Computed values

crystal & space group & theory & calculated band gap [eV] & experiment \\
\hline
AlCl3 & C2/m & rev-vdW-DF2 & 5.00 & - \\
olivine-type MgAl2S4 & - & hybrid DFT (HSE06) & 4.06 & band gap = 4.14 eV (single crystal, 300 K, optical energy gap) \\
PbMoO4 & P4/nbm & r2SCAN+rVV10 & 2.36 & - \\
Pb2B2O5 & C2/c & hybrid DFT (HSE06) & 3.22 & - \\
Be2PtSe3 & P-4m2 & hybrid DFT (HSE06) & 2.08 & - \\
In2Sb(PO4)3 & P6_3 & hybrid DFT (HSE06) & 5.20 & - \\
Au2Se & Pn-3m & hybrid DFT (HSE06) & 2.81 & - \\
FeHfTe & F-43m & DFT (r2SCAN) & 1.35 & - \\
ThTe2Cl2 & P-1 & r2SCAN+D4 & 1.27 & - \\
MgAg6In & Fm-3m & DFT (r2SCAN) & 0.00 & - \\
NaBiF4 & P3 & hybrid DFT (HSE06) & 6.36 & - \\
GaH2(NH2) & Amm2 & HSE06+D3 & 4.46 & - \\
NbHS2 & R3m & rev-vdW-DF2 & 1.59 & - \\
LiSbTeO6 & R3 & hybrid DFT (HSE06) & 3.22 & - \\
BaAlGe & P6_3/mmc & DFT (r2SCAN) & 0.00 & BaAlGe (P-6m2): band gap = 0 eV (a metal, no gap) \\
Bi2InPSe3 & R3m & hybrid DFT (HSE06) & 1.14 & - \\